Calculated properties

Task: estimate the hybrid DFT (HSE06) result for SbSmTe [P4/nmm] (under +0.75% shear between [110] and [001]) (remark: doubtful: the run may have ended in a false, metastable or unconverged electronic or spin state).
Answer: net spin moment 1.68 μ_B/atom

Q: What does DFT (r2SCAN) give for SrCo2Ge2O8 [P1]?
A: The net spin moment is 0.61 μ_B/atom.

Task: estimate the AM05 result for Mn3Fe3Sn2 [P-6m2] (+3% biaxial strain in the (0001) plane, other dimensions held) (remark: doubtful: the cell may not be fully relaxed).
Answer: net spin moment 1.86 μ_B/atom

Q: What does MS2 give for SiTaTi [F4̄3m]?
A: The net spin moment is 0.85 μ_B/atom.

Task: estimate the BLYP result for NiAs-type CrTe.
Answer: net spin moment 1.99 μ_B/atom
Measurements on CrTe (P63/mmc) find a saturation moment per atom of 1.23 μB (NiAs type).

Q: What does RPBE give for CuHf [Pm3̄m] (remark: doubtful)?
A: The net spin moment is 0.00 μ_B/atom.

Q: What does DFT (r2SCAN) give for cubic SrRuO3 [Pm-3m] (at 12 GPa) (remark: not the ground state)?
A: The net spin moment is 0.42 μ_B/atom.
In experiments on SrRuO3 (orthorhombic distorted perovskite (GdFeO3 type), Pnma) at ambient pressure, the saturation moment per atom is 0.28 μB (high-field magnetization).

Q: What does DFT (PBE) give for BrMn₂P [R3m] (remark: not the ground state)?
A: The net spin moment is 2.26 μ_B/atom.

Q: What does PW91 give for Mn₃Sn [P6₃/mmc] (AFM, alternating (0001) planes)?
A: The net spin moment is 0.00 μ_B/atom.

Task: estimate the DFT (PBEsol) result for FeMnPt₂ [P4/mmm] (in the unit cell of MnFeNi₂).
Answer: net spin moment 0.58 μ_B/atom

Task: estimate the DFT (PBE) result for Mn3Co2Ni [P-3m1].
Answer: net spin moment 2.19 μ_B/atom

Task: estimate the PBE+U result for FO₃Sr₂V [P4/nmm].
Answer: net spin moment 0.29 μ_B/atom

Q: What does DFT (PBE) give for AsFePd [P6̄2m] (remark: not the ground state)?
A: The net spin moment is 0.90 μ_B/atom.

Q: What does mBJ give for GeNi₂O₄ [Fd3̄m] ((001)-plane biaxial strain: +0.75%)?
A: The net spin moment is 0.57 μ_B/atom.

Task: estimate the DFT (r2SCAN) result for FePS₃ [C2/m] ((001)-plane biaxial strain: +1.2%) (remark: not the ground state).
Answer: net spin moment 0.00 μ_B/atom

Q: What does DFT (PBEsol) give for MnSn [P4/mmm]?
A: The net spin moment is 1.68 μ_B/atom.

Task: estimate the RPBE result for cubic perovskite F₃NiRb (in the unit cell of KNiF₃).
Answer: net spin moment 0.00 μ_B/atom
As measured, unstrained F3NiRb (6H, P63/mmc) has a saturation moment per atom of 0.152 μB.

Task: estimate the DFT (r2SCAN) result for Mn₅O₈Sb [R3̄m].
Answer: net spin moment 0.29 μ_B/atom

Task: estimate the DFT (PBE) result for MoNiSi [F-43m].
Answer: net spin moment 0.52 μ_B/atom

Task: estimate the DFT (PBEsol) result for AgCs₂F₆Mn [Fm3̄m].
Answer: net spin moment 0.40 μ_B/atom

Q: What does DFT (PBEsol) give for a sheet of Ge2MoCrTe6 (-1% biaxial strain in its plane)?
A: The net spin moment is 0.57 μ_B/atom.

Q: What does DFT (r2SCAN) give for Fe₃Ge₅HfMn₃Si [P2] ((100)-plane biaxial strain: -1.6%)?
A: The net spin moment is 0.95 μ_B/atom.

Task: estimate the DFT (LDA) result for NbO₈Ti₂V [Pmmm].
Answer: net spin moment 0.13 μ_B/atom

Q: What does AM05 give for Fe₁₂PdPt₃ [I4/mmm] (under uniaxial strain of +2% in the [001] direction)?
A: The net spin moment is 2.04 μ_B/atom.